DFT results

Q: What does PBE give for trigonal ordered In0.5Ga0.5As0.75Sb0.25 (space group P3m1)?
A: The cell volume per atom is 28.2 Å^3/atom.

Q: What does PBE give for monoclinic Sn2Sb2Se5 (space group Cm) (-3% uniaxial strain parallel to [100])?
A: The cell volume per atom is 28.9 Å^3/atom.

Task: estimate the LDA result for orthorhombic W3O5Se4 (space group Amm2).
Answer: cell volume per atom 21.0 Å^3/atom

Task: estimate the PET-MAD-S 1.6 (machine-learned potential) result for orthorhombic ordered Hf0.5Ti0.5NbSi2 (space group Pmmm) (at 10 GPa).
Answer: cell volume per atom 14.8 Å^3/atom

Q: What does PBE+D3(BJ) give for Bi8Se3Te (space group P3m1)?
A: The cell volume per atom is 31.1 Å^3/atom.

Q: What does MACE-MPA-0 (machine-learned potential) give for tetragonal LuMnHg2 (space group P4/mmm) ((100) biaxial strain, ε = -1%)?
A: The cell volume per atom is 21.1 Å^3/atom.

Task: estimate the r2SCAN+D3(BJ) result for Ga2Al2SiO8 (space group C2/m).
Answer: cell volume per atom 10.0 Å^3/atom

Task: estimate the PBEsol result for orthorhombic ordered Ga0.5Al0.5As0.5Sb0.5 (space group Pmm2).
Answer: cell volume per atom 25.8 Å^3/atom

Q: What does PBE give for Cr2IrC2 (space group Immm)?
A: The cell volume per atom is 10.1 Å^3/atom.

Q: What does PBE give for HfTi2GeO8 (space group Pmmm)?
A: The cell volume per atom is 11.0 Å^3/atom.

Task: estimate the PET-MAD-S 1.6 (machine-learned potential) result for geikielite (magnesium titanate) (at 10 GPa).
Answer: cell volume per atom 9.7 Å^3/atom
Experiment gives MgTiO3 (R-3) at ambient pressure a volume of 10.25 Å³/atom (diffraction).

Q: What does MACE-MPA-0 (machine-learned potential) give for TiVO4 (space group P21/c)?
A: The cell volume per atom is 10.6 Å^3/atom.

Q: What does PBE give for In4PN3 (space group P-43m)?
A: The cell volume per atom is 18.4 Å^3/atom.

Task: estimate the rigid-ion Morse (force field) result for tetragonal ordered Mg0.2Zn0.8O (space group I-4m2) (at 2.5 GPa).
Answer: cell volume per atom 11.6 Å^3/atom

Task: estimate the PET-MAD-S 1.6 (machine-learned potential) result for trigonal PbMgSe2 (space group P3m1).
Answer: cell volume per atom 32.2 Å^3/atom

Task: estimate the r2SCAN result for trigonal ordered Ga0.5Al0.5As (space group P3m1).
Answer: cell volume per atom 22.8 Å^3/atom